Computed values

According to HSEsol, Yb₂Ti₂O₇ (ytterbium titanate) (space group No. 227) has an a of 9.925 angstrom. When it is measured, a = 10.02 Å (cubic pyrochlore, 250 K, neutron powder diffraction).

According to optB88-vdW, delta-molybdenum mononitride (space group No. 186) has an a of 5.757 angstrom and a cell length c of 5.669 angstrom. In experiments on it, a = 5.737, c = 5.619 Å (diffraction).

According to r2SCAN+D3, bixbyite dysprosium oxide has an a of 10.569 angstrom. Experimentally, Dy2O3 (Ia-3) has a = 10.65 Å (D5_3 (bixbyite type), diffraction).

According to BEEF-vdW, CsCu₂I₃ (space group No. 63) has an a of 11.678 angstrom, a cell length b of 14.514 angstrom and a cell length c of 5.635 angstrom. Experiment gives it a = 10.548, b = 13.172, c = 6.097 Å (diffraction, on the paper's own axes).

At the PBE level, defect chalcopyrite zinc gallium selenide shows an a of 5.629 angstrom and a cell length c of 11.067 angstrom. As measured, ZnGa2Se4 (I-4) has a = 5.496, c = 10.99 Å (defect chalcopyrite, 298 K, structure assignment uncertain).

According to B3LYP, skutterudite CeRu₄Sb₁₂ has an a of 9.443 angstrom. In experiments on it, a = 9.266 Å (X-ray diffraction).

At the PBE+D3 level, thenardite-type cadmium orthosilicate shows an a of 6.046 angstrom, a cell length b of 9.871 angstrom and a cell length c of 11.911 angstrom. When Cd2SiO4 (Fddd) is measured, a = 6.011 Å (single crystal, single-crystal X-ray diffraction, on the paper's own axes).

According to r2SCAN, CdCl2-type nickel chloride has an a of 3.474 angstrom and a cell length c of 18.138 angstrom. When NiCl2 (R-3m) is measured, a = 3.48 Å.

At the vdW-DF3-opt2 level, Y3Sc2Al3O12 (space group Ia-3d) shows an a of 12.337 angstrom. Experiment gives Y3Sc2Al3O12 (Ia-3d) a = 12.324 Å.

At the BLYP level, hexagonal PtSn shows an a of 4.277 angstrom and a cell length c of 5.622 angstrom. In experiments on it, a = 4.1, c = 5.43 Å (NiAs type, composition may deviate from nominal).

At the OFR2 level, LuNi (space group Pnma) shows an a of 6.869 angstrom, a cell length b of 3.997 angstrom and a cell length c of 5.274 angstrom.

At the revPBE level, zircon-type scandium phosphate shows an a of 6.744 angstrom and a cell length c of 5.839 angstrom. In the lab, ScPO4 (I41/amd) shows a = 6.578, c = 5.79 Å (tetragonal).

At the OFR2 level, hcp technetium (space group No. 194) shows an a of 2.728 angstrom and a cell length c of 4.368 angstrom. As measured, it has a = 2.74, c = 4.39 Å (hexagonal).

At the PBEsol level, Cs₂HfF₆ (cesium hexafluorohafnate) (space group No. 164) shows an a of 6.340 angstrom and a cell length c of 5.000 angstrom. In the lab, it shows a = 6.39, c = 5 Å (hexagonal, powder, X-ray diffraction card).

At the BEEF-vdW level, c-zirconium(IV) nitride shows an a of 6.804 angstrom. Experiment gives it a = 6.74 Å (cubic (c-Zr3N4)).

According to r2SCAN+rVV10, alpha-lanthanum sulfide has an a of 7.587 angstrom, a cell length b of 4.150 angstrom and a cell length c of 15.844 angstrom. In experiments on La2S3 (Pnma), a = 7.66, b = 4.22, c = 15.95 Å (diffraction, on the paper's own axes).

At the revTPSS level, Re2C (space group P63/mmc) shows an a of 2.833 angstrom and a cell length c of 9.830 angstrom. Experiment gives it a = 2.842, c = 9.858 Å (powder XRD).

At the B3LYP level, HfAg (space group No. 129) shows an a of 3.462 angstrom and a cell length c of 6.772 angstrom.

At the SCAN level, Th3P4-type La₃S₄ shows an a of 8.745 angstrom. In experiments on La3S4 (I-43d), a = 8.724 Å (single crystal, 300 K).

At the B3LYP level, NaBaP₃O₉ (space group No. 19) shows an a of 5.913 angstrom, a cell length b of 11.260 angstrom and a cell length c of 12.460 angstrom. As measured, NaBaP3O9 (P212121) has a = 5.785, b = 11.055, c = 12.278 Å (diffraction, on the paper's own axes).

At the AM05 level, rhombohedral bismuth triiodide (remark: it relaxed far from the starting structure) shows an a of 7.774 angstrom and a cell length c of 36.164 angstrom. As measured, it has a = 7.525, c = 20.72 Å (rhombohedral layered, hexagonal setting, X-ray diffraction).

According to r2SCAN, Mn5Si3-type Zr₅Si₃ has an a of 7.994 angstrom and a cell length c of 5.571 angstrom. In the lab, Zr5Si3 (P63/mcm) shows a = 7.88 Å (Mn5Si3 type, carbon-stabilised).

According to optB88-vdW, CsSbS₂ (space group No. 14) has an a of 7.625 angstrom, a cell length b of 9.762 angstrom, a cell length c of 7.184 angstrom and an interaxial angle β of 102.06 °. In experiments on it, a = 7.715, c = 7.059 Å (structure determination, on the paper's own axes).

At the r2SCAN+D4 level, triclinic CuWO4 (space group P-1) shows an a of 4.689 angstrom, a cell length b of 4.863 angstrom, a cell length c of 5.841 angstrom, a unit cell angle ∠(b, c) of 87.92 °, an interaxial angle β of 82.61 ° and a unit cell angle ∠(a, b) of 87.28 °. In experiments on CuWO4 (P-1), a = 4.709, b = 5.845, c = 4.884 Å (triclinic cuproscheelite, powder x-ray diffraction, on the paper's own axes).